HSE06 hybrid DFT gives WC-type NbN (#187) (+4.5% shear strain between [11-20] and [1-100]) a density of states N(E) averaged over approximately EF ± 0.2 eV of 0.029 states/eV per atom.

r2SCAN meta-GGA gives Co₄Ni₃Ga (#139) (on the lattice of Pt4Ni3Ga) a net spin moment of 1.17 μB/atom.

PET-OMat-S (machine-learned potential) predicts that tetragonal Pt₂Si (+2% uniaxial strain along [110]) has a V/N of 15.8 A^3/atom. In the lab, unstrained Pt2Si (I4/mmm) shows a volume of 15.49 Å³/atom (diffraction).

MACE-MPA-0 (machine-learned potential) predicts that Ba₃Ni₂O₆ (#139) (-2.4% biaxial strain in the (100) plane) has an energy relative to the unstrained structure of 8.343 meV atom⁻¹ and an average of the two in-plane principal stresses (tension taken as positive) of -3.601 GPa.

HSE06 hybrid DFT predicts that RuPd₂NiSi₄ (#6) (+1% uniaxial strain along [010], other dimensions held) has a calculated Eg of 0.00 eV.

r2SCAN meta-GGA gives TiCo₂NiAl₂ (#38) a cell parameter a of 2.880 angstrom, a b-axis length of 4.073 angstrom, a c of 12.25 angstrom, a calculated density of 6.434 g/cc and a mean nearest-neighbour (NN) spacing of 2.473 angstrom.

AM05 predicts that Ti₃Ru (#225) (at 5 GPa) has a net spin moment of 0.00 μB/atom.

r²SCAN+rVV10 predicts that TiMoS₂Te₂ (#187) has a V/N of 22.3 A^3/atom.

DFT (PBEsol) gives CrCd₃Te₄ (#215) a calculated Eg of 0.00 eV.

rSCAN predicts that Rb₂VBr₅ (#107) has a spin polarization near the Fermi level of 100 % and a highest spin moment of any atom of 1.897 Bohr magnetons.

HSE06 hybrid DFT predicts that HgCoC₄N₄Se₄ (#82) (+0.8% biaxial strain in the (001) plane) has a calculated Eg of 3.21 eV.

LDA+SOC gives Nb (#229) (+3.6% shear strain between [110] and [001]) a calculated Eg of 0.00 eV. In experiments on unstrained Nb (Im-3m), the band gap is 0 eV (a metal, no gap).

HSE06 hybrid DFT predicts that ordered Cd₀.₃₇₅Hg₀.₂₅Zn₀.₃₇₅S (#156) (-1.5% uniaxial strain along [0001], other dimensions held) has a calculated smallest valence-to-conduction band gap at the same k-point of 1.679 eV.

r²SCANh gives ilmenite NiTiO₃ (#148) (at 8 GPa) a net spin moment of 0.40 μB/atom. Experiment gives NiTiO3 (R-3) at ambient pressure a saturation moment per atom of 0.446 μB (in a saturating field, 1.5 K, pulsed-field magnetisation).

PBEsol+D3(BJ)+SOC predicts that ZnSiN2 (P-6m2) has a density of states N(E) averaged over approximately EF ± 0.2 eV of 0.272 states/eV per atom and a mean carrier speed at the Fermi energy of 5.259 10⁵ m/s.

HSE06 hybrid DFT predicts that Ag₂CdCl₄ (#12) (remark: doubtful: it includes the strain energy of another functional's geometry) has a ΔHf of -0.83 eV atom⁻¹.

r2SCAN meta-GGA predicts that Ag2Te2Se (C2/m) (-1.5% biaxial strain in the (001) plane) has a cell parameter a of 7.158 angstrom, a b-axis length of 4.092 angstrom, a c of 9.209 angstrom, a calculated density of 7.024 g/cc, a mean nearest-neighbour (NN) spacing of 2.751 angstrom and a minimum first-shell coordination distance d_min of Te of 2.690 angstrom.

SevenNet-l3i5 (machine-learned potential) predicts that KBiF₆ (#148) has a V/N of 17.4 A^3/atom. Measurements on KBiF6 (P-4c2) find a volume of 17.33 Å³/atom (diffraction).

rVV10 gives C₂₃H₁₁F₅O₂S₂ (#2) (at 1 GPa) a lowest q = 0 optical phonon frequency ν_opt (minus sign if imaginary) of 40.28 cm⁻¹.

HSE06 hybrid DFT gives CsPo (Pbam) (+3% biaxial strain in the (001) plane) a calculated smallest valence-to-conduction band gap at the same k-point of 1.292 eV, an energy relative to the unstrained structure of 4.151 meV atom⁻¹ and an average of the two in-plane principal stresses (tension taken as positive) of 0.479 GPa.

DFT-LDA gives NbMn₄Co (#216) (remark: doubtful: it includes the strain energy of another functional's geometry) a ΔHf of -0.05 eV atom⁻¹.

HSE06 hybrid DFT gives IrSbP (#14) (+0.8% biaxial strain in the (001) plane) (remark: doubtful) a directional harmonic mean hole mass ⟨1/mh*⟩⁻¹ of 0.379 m_0.

DFT (PBEsol) gives Sc₃IrO₆ (#148) a V/N of 11.5 A^3/atom.

EAM (force field) predicts that L12 TiCo₃ (#221) (+2.4% uniaxial strain along [111]) has an energy relative to the unstrained structure of 5.022 meV atom⁻¹ and a tension-positive uniaxial stress of 5.301 GPa.